At the GGA-PBE level, fcc calcium in Fm-3m, #225 shows a volume of 42.2 A^3/atom. In experiments on it, the volume is 43.63 Å³/atom (299 K, diffraction).

At the PET-OMat-S (machine-learned potential) level, CoCu in P-6m2, #187 shows a volume of 11.3 A^3/atom.

At the MACE-MPA-0 (machine-learned potential) level, Cu2Al5 in P-1, #2 (remark: doubtful) shows a volume of 15.0 A^3/atom.

At the MACE-MPA-0 (machine-learned potential) level, Ru2FeSn in Fm-3m, #225 shows a volume of 15.2 A^3/atom. In experiments on it, the volume is 14.91 Å³/atom (diffraction).

According to PET-OMAD-S (machine-learned potential), Al4AsN3 in Pm-3m has a volume of 11.0 A^3/atom.

At the r²SCAN level, ordered CdS0.75Te0.25 in R-3m, #166 shows a volume of 22.1 A^3/atom.

At the PET-OMAD-S+D3(BJ) (machine-learned potential) level, rhombohedral molybdenum disulfide shows a volume of 16.2 A^3/atom. As measured, it has a volume of 17.61 Å³/atom (diffraction).

At the PET-OMAD-S (machine-learned potential) level, Cu2ZrP2 in P-3m1, #164 shows a volume of 15.0 A^3/atom.

According to GGA-PBEsol, ordered Rb0.5K0.5Ba0.5Sr2.5 in Amm2, #38 has a volume of 58.0 A^3/atom.

According to SevenNet-l3i5+D3(BJ) (machine-learned potential), LiBeP in P4/nmm, #129 has a volume of 12.4 A^3/atom. Measurements on it find a volume of 13.15 Å³/atom (diffraction).

At the GGA-PBE level, ordered Mg2.5Zn0.5SiO5 in C2/m, #12 shows a volume of 10.8 A^3/atom.

According to EAM (force field), TaNiAl2 in I-4m2 (remark: doubtful: it relaxed to a cell whose proportions differ from the given one's by over 8%) has a volume of 15.2 A^3/atom.